First-principles data

CdSiAsP [I212121] was studied in DFT-HSE06, where its calculated least direct gap equals 1.83 eV.

Within DFT-r2SCAN, CuTaO3 [C2/m] is found to have a calculated least direct gap of 1.83 eV. Experiment gives CuTaO3 (R-3c) a band gap of 2.23 eV (powder, diffuse reflectance).

SrIn2O4 [Fd-3m, #227] was studied in DFT-HSE06, where its calculated least direct gap equals 3.31 eV. In the lab, SrIn2O4 (tunnel structure, Pnma) shows a band gap of 3.6 eV.

Within DFT-HSE06, Li5AsS4Br2 [Amm2, #38] is found to have a calculated least direct gap of 3.30 eV.

CsMg4Sb2P [P4/mmm, #123] was studied in DFT-HSE06, where its calculated least direct gap equals 1.35 eV.

ZnSc2O4 [C2/m, #12] was studied in r²SCANh, where its calculated least direct gap equals 4.30 eV, its density equals 4.45 g/cm³ and its energy above competing phases equals 126 meV/atom.

Within DFT-HSE06, Cd4BeSe5 [I-4, #82] is found to have a calculated least direct gap of 1.97 eV.

Within DFT-HSE06, Cu2ZnSiSe3S [Cm] is found to have a calculated least direct gap of 1.79 eV.